## cubic PbTiO3 (Pm-3m)
r2SCAN results
onset of strong absorption (10 per μm): 3.070 eV
reflectance at 589 nm: 24.80 %
refractive index at 589 nm: 2.984
extinction coefficient at 589 nm: 0.002
refractive index at 193 nm: 2.236
extinction coefficient at 193 nm: 1.620
experimental value: PbTiO3 (tetragonal, P4mm): refractive index 2.75 (at 589 nm)

## Sn4H8N2S2 (C2/c), biaxially strained by -2% in the (001) plane
r2SCAN+rVV10 results
longest distance from H to its first shell of neighbours: 1.721 Å
strain normal to the (001) plane: 0.840 %

## C6Al2Cl10N2S4 (P-1), at 3 GPa
rVV10 results
volume: 19 Å³/atom
experimental value: C6Al2Cl10N2S4 (P-1) at ambient pressure: volume 22.63 Å³/atom (293 K, diffraction)

## TiCoNi2Al4 (P4/mmm)
MS-B86bl results
volume: 13 Å³/atom